Computed values

Q: What does r2SCAN give for silicon(IV) oxide [Ama2, No. 40]?
A: The volume is 15.2 Å³/atom.
As measured, SiO2 (P3121) has a volume of 12.62 Å³/atom (diffraction).